Computed values

HSE06 run on Ca2LaAg2Ge2, film with its surfaces parallel to the (11-20) planes, ~11 Å thick, indexed on the ordered crystal's axes, outermost Ag replaced by Cu finished: work function = 3.1 eV
r²SCAN run on La5AgPb3 [P63/mcm], Ba_La (14-fold site), 1 out of 20 finished: energy of substitution = 0.3 eV
r2SCAN+SOC run on LaScPd6 [P4/mmm], Au_Pd (next to 8 Pd and 4 Sc), 1 out of 24 (remark: doubtful: it includes the strain energy of another functional's geometry) finished: energy of substitution = -0.3 eV
GGA-PBEsol run on SrVCoP2 [I-4m2] finished: unit-cell parameter a = 3.793 Å, lattice constant c = 11.79 Å, D_calc = 5.080 g/cm³, nearest-neighbor distance averaged over all atoms = 2.456 Å, smallest interatomic separation = 2.278 Å
r2SCAN+D3(BJ)-ATM run on ordered Sc0.625In0.375N [P2/m], neutral V_N (site 2 of 4), relative to the pure elements, supercell of 32 atoms finished: formation enthalpy = 3.2 eV
HSE06 run on MnP-type ZrTe finished: volume per atom = 24 Å³ per atom; vs expt.: volume = 24.20 Å³/atom (293 K, diffraction)
r²SCAN run on B4AlSb2PAs2 [Imm2] finished: D_calc = 4.901 g/cm³, nearest-neighbor distance averaged over all atoms = 2.127 Å, unit-cell parameter a = 3.614 Å, lattice constant b = 17.98 Å, lattice constant c = 5.157 Å, average bond length from P to its 2 closest atoms = 2.013 Å
r²SCAN run on ordered In0.8Al0.2N [Cm], (010) facet, 6.9 Å thick film finished: ionisation energy = 5.3 eV
MACE-MPA-0 (machine-learned potential) run on NiAg2Cu4 [I4mm] finished: isotropic shear modulus μ (Hill approximation) = 28.31 GPa, polycrystalline Young's modulus (Hill) = 78.43 GPa, second-order elastic constant C11 = 139.7 GPa, second-order elastic constant C12 = 88.47 GPa, second-order elastic constant C13 = 112.7 GPa, second-order elastic constant C33 = 120.3 GPa
GGA-PBEsol run on PbClBr [Pnma] finished: calculated smallest valence-to-conduction band gap at the same k-point = 3.499 eV
PBEsol+DMFT run on orthorhombic BaVS3, (110) facet, 23.0 Å thick film finished: maximum long-time d-shell magnetic moment in the paramagnetic phase = 0.827 μB, maximum instantaneous local moment of a d shell = 1.864 μB, quasiparticle mass enhancement = 1.666
GGA-PBEsol run on MgGa2SnN4 [I-42m], Bi_Sn, 1 out of 4 (remark: doubtful) finished: M_tot per cell = 0.110 μB, largest on-site spin moment = 0.016 μB
GGA-PBEsol run on FeIr2Pd [R3m], (11-20) facet, 8.1 Å thick film finished: magnetic moment = 0.6 μ_B/atom
GGA-PBEsol run on Rb2NaRhBr6 [P-3m1] finished: calculated electronic band gap = 1.5 eV
vdW-DF-cx run on SrN6 [Fddd], neutral V_N (3-fold site), supercell of 56 atoms, under nitrogen-rich conditions (remark: doubtful: it includes the strain energy of another functional's geometry) finished: formation enthalpy = 0.8 eV
GGA-PBEsol run on ScMoC2, film with its surfaces parallel to the (11-20) planes, ~8 Å thick, indexed on the ordered crystal's axes, outermost Sc replaced by Hf finished: work function = 4.0 eV
CAM-B3LYP run on SrMnF5 [C2/c] (remark: not the ground state; doubtful) finished: calculated width of the largest electronic gap close to E_F = 6.817 eV
HSE06 run on Ag8In [I4/mmm], (001) facet, 4.1 Å thick film (remark: doubtful) finished: DOS within ~0.2 eV of E_F = 0.287 states/eV per atom
GGA-PBEsol run on Y2CoAl [P4/mmm], (110) facet, 4.8 Å thick film finished: DOS within ~0.2 eV of E_F = 1.172 states/eV per atom, largest on-site spin moment = 0.705 μB
HSE06 run on ordered HfIn0.5Al0.5 [P4/mmm] finished: second-order elastic constant C33 = 181.9 GPa, second-order elastic constant C44 = 82.35 GPa, Poisson's ratio (Hill) = 0.249, longitudinal wave velocity of the polycrystalline aggregate = 4.350 km s⁻¹, shear sound speed (polycrystalline) = 2.514 km s⁻¹, θ_D from the mean sound velocity = 305.6 K
r²SCAN run on CuS2 [R-3m], neutral Cu_S, 24-atom host supercell finished: largest host-atom relaxation distance = 0.159 Å
HSE06 run on Mg3Au2In [P4/mmm], (110) facet, 9.4 Å thick film finished: calculated electronic band gap = 0.0 eV
PBEsol+SOC run on CoNi4 [I4/m] finished: DOS within ~0.4 eV of E_F = 1.357 states/eV per atom, largest on-site spin moment = 1.718 μB, maximum magnitude of the site-projected orbital moment = 0.073 μB
GGA-PBEsol run on FeNiZn2 [P4/mmm], (110) facet, 7.4 Å thick film finished: magnetic moment = 0.6 μ_B/atom
r²SCAN run on MgLa2FeO6 [R-3] finished: unit-cell parameter a = 5.553 Å, lattice constant c = 13.31 Å
r²SCAN run on CaAgAsO4 [I-4], Sr_Ca, 1 out of 4 finished: unit-cell parameter a = 5.701 Å, lattice constant c = 7.778 Å, average of the 4 shortest interatomic distances from the doping site = 2.414 Å, volume change per atom = 1.358 %
BEEF-vdW run on MgNi5P2 [Immm], (010) facet, 15.9 Å thick film finished: DOS within ~0.2 eV of E_F = 0.588 states/eV per atom
HSE06 run on CaNi4Sb2 [P42/mnm], (001) facet, 9.8 Å thick film finished: work function = 4.2 eV
HSE06 run on ordered CdSe0.5Te0.5 [I-42d], (110) facet, 4.4 Å thick film finished: calculated electronic band gap = 2.8 eV
PET-OMat-S (machine-learned potential) run on HfCoSi [Pnma], (010) facet, 9.5 Å thick film finished: γ_surf = 2.4 J/m2
PET-OMAD-S (machine-learned potential) run on Zr4AlAs [P4/mcc] finished: second-order elastic constant C44 = 79.37 GPa, Poisson's ratio (Hill) = 0.242, longitudinal wave velocity of the polycrystalline aggregate = 5.323 km s⁻¹, shear sound speed (polycrystalline) = 3.104 km s⁻¹, θ_D from the mean sound velocity = 379.1 K
GGA-PBEsol run on LaRhNiGa2 [P4/nmm], neutral Rh-on-Ni antisite, 30-atom cell, from the pure elements finished: formation enthalpy = -0.4 eV